{"formula": "monoclinic Nb2VN3", "sg": "Cm", "case": "+2.4% [100] uniaxial strain", "xc": "r2SCAN", "density of states within about 0.4 eV of the Fermi energy [states/eV per atom]": 0.260, "energy relative to the unstrained structure [meV per atom]": 9.293, "uniaxial stress (tension positive) [GPa]": 12.50}
{"formula": "Nb2Co3Sn2", "sg": "R3m", "xc": "PBEsol", "magnetic moment [Bohr magnetons per atom]": 0.25}
{"formula": "orthorhombic barium disilicide", "sg": "Pnma", "case": "at p = 6 GPa", "experiment": "BaSi2 (Pnma) at ambient pressure: band gap 1.24 eV (diffuse reflectance)", "xc": "sX-LDA", "theoretical band gap [eV]": 0.74}
{"formula": "tetragonal ordered Mg0.5Hg0.5Se", "sg": "P-4m2", "xc": "PBEsol", "elastic stiffness constant C33 [GPa]": 56.09, "elastic stiffness constant C44 [GPa]": 21.54, "Hill-averaged Poisson ratio": 0.366, "polycrystalline P-wave velocity [km/s]": 3.447, "transverse elastic wave velocity in the polycrystal [km/s]": 1.587, "Debye characteristic temperature from elastic data [K]": 176.2}